Simulation summary

U<sub>2</sub>SbN<sub>2</sub> [#164], (11-20) facet, film thickness 5.7 Å | HSE06 | highest spin moment of any atom 1.468 μ_B
YZnNiGe<sub>2</sub> [#119], (100) facet, film thickness 8.0 Å | PBEsol | work function Φ 4.06 eV
RuIr<sub>4</sub> [#166], (10-11) facet, film thickness 9.3 Å | optPBE-vdW | DOS within ~0.2 eV of E<sub>F</sub> 1.188 states/eV per atom
Hf<sub>2</sub>ZrIrAu<sub>2</sub>Al<sub>3</sub> [#38], substitutional titanium on the zirconium site, 1/4 substitution | optB86b-vdW | DOS within ~0.4 eV of E<sub>F</sub> 0.572 states/eV per atom
LuTeH [P-6m2] | r2SCAN (remark: doubtful) | conduction-band effective mass 0.29 m_e
LiTlCl<sub>4</sub> [#12], nanosheet, 2 ML | rVV10 | ionisation energy 8.12 eV
Nb<sub>3</sub>CN<sub>2</sub> [#4], substitutional hydrogen on the nitrogen site (site 1 of 2), 1/8 substitution | HSEsol+SOC | DOS within ~0.4 eV of E<sub>F</sub> 0.269 states/eV per atom
ZnVO<sub>3</sub> [#63], substitutional phosphorus on the oxygen site (4-fold site), 1/18 substitution | PBEsol | total magnetization of the cell 5 μ_B | highest spin moment of any atom 0.693 μ_B
Zr<sub>5</sub>P<sub>2</sub>Se<sub>4</sub> [#12], neutral interstitial phosphorus, 33-atom simulation cell, with respect to the elemental phases | LDA (remark: doubtful: it includes the strain energy of another functional's geometry) | ΔE<sub>f</sub> 0.95 eV
AuAsO<sub>4</sub> [#82], (100) facet, film thickness 9.0 Å | TASK | ionisation energy 8.21 eV
Ca<sub>3</sub>InGa [#63], (001) facet, film thickness 5.3 Å | HLE17 | work function Φ 3.22 eV
Heusler FeCo<sub>2</sub>Ge, substitutional arsenic on the iron site, 1/8 substitution | r2SCAN | substitution energy 1.85 eV
Pt<sub>3</sub>Au [#123] | HSE06 | DOS within ~0.4 eV of E<sub>F</sub> 0.851 states/eV per atom
Ti<sub>2</sub>MnFe [#225], neutral manganese-on-titanium antisite, 32-atom simulation cell | r²SCAN+rVV10 (remark: doubtful) | DOS within ~0.4 eV of E<sub>F</sub> 0.746 states/eV per atom | spin polarization near the Fermi level -35.32 % | total magnetization of the cell 13.28 μ_B | highest spin moment of any atom 3.262 μ_B
β-Lu<sub>2</sub>Si<sub>2</sub>O<sub>7</sub>, substitutional tin on the lutetium site, 1/6 substitution | PBEsol | substitution energy 6.64 eV
NbPt3, (100) film, about 9 Å thick | HSE03 | computed electronic band gap 0.00 eV
RuPt<sub>5</sub> [#38] | r2SCAN (remark: doubtful: a missing or small moment may come from starting with too little spin, or none) | E<sub>f</sub> 0.09 eV atom⁻¹
HfMoN<sub>2</sub> [#62] | vdW-DF2 | DOS within ~0.4 eV of E<sub>F</sub> 0.278 states/eV per atom
Ta<sub>2</sub>WTiC<sub>4</sub> [#65], neutral tantalum-on-tungsten antisite, 32-atom simulation cell | r2SCAN | DOS within ~0.4 eV of E<sub>F</sub> 0.309 states/eV per atom
MgNi<sub>2</sub>In<sub>4</sub> [#166] | PBEsol | B<sub>0</sub> 68 GPa
CdSnO<sub>3</sub> [#62], substitutional gold on the cadmium site, 1/8 substitution | HSE06 | computed maximum gap around the Fermi energy 1.426 eV | computed occupied-unoccupied gap 1.426 eV | total magnetization of the cell 1 μ_B | highest spin moment of any atom 0.536 μ_B; vs experiment: undoped CdSnO3 (Pnma): band gap 3.0 eV (powder)
NbW<sub>3</sub>SSe<sub>7</sub> [#6] | HISS | DOS within ~0.4 eV of E<sub>F</sub> 0.258 states/eV per atom
Cu<sub>3</sub>TaNbO<sub>8</sub> [#1] | PBEsol (remark: not the ground state; doubtful: two programs disagree under PBEsol) | DOS within ~0.4 eV of E<sub>F</sub> 0.284 states/eV per atom
CaRuB [#129] | rSCAN | DOS within ~0.4 eV of E<sub>F</sub> 0.553 states/eV per atom
In<sub>3</sub>Al<sub>2</sub>N<sub>4</sub>As [#160], (11-20) facet, film thickness 3.5 Å | SCAN+rVV10 | ionisation energy 5.67 eV
Nb<sub>2</sub>Ru<sub>3</sub>In [#123], (110) facet, film thickness 6.7 Å | PBEsol | specific surface energy 2.03 J m-2
K<sub>2</sub>H<sub>2</sub>AlOF<sub>5</sub> [#63], substitutional lead on the aluminum site, 1/4 substitution | PBEsol | total magnetization of the cell 1 μ_B | highest spin moment of any atom 0.209 μ_B
Ba4SrAu5 [P4/mmm], (110) surface, 5.5 Å film | r2SCAN (remark: doubtful) | DOS within ~0.2 eV of E<sub>F</sub> 0.846 states/eV per atom
Ta4SnC2P [P-6m2] | PET-MAD-S 1.6 (machine-learned potential) | average volume per atom 14.7 Å3/atom
MgNi<sub>2</sub>Sb [#225], substitutional silver on the nickel site, 1/16 substitution | HSE06 | DOS within ~0.4 eV of E<sub>F</sub> 0.301 states/eV per atom
WPt<sub>2</sub>Ni, thin (100)-oriented layer, t<sub>film</sub> ≈ 10 Å, surface ∥ parent {110}_tet, Co replacing the outermost Ni | HSE06 | work function Φ 5.24 eV
BaMoO<sub>3</sub> [#194], substitutional bismuth on the molybdenum site, 1/8 substitution | BEEF-vdW | DOS within ~0.4 eV of E<sub>F</sub> 0.390 states/eV per atom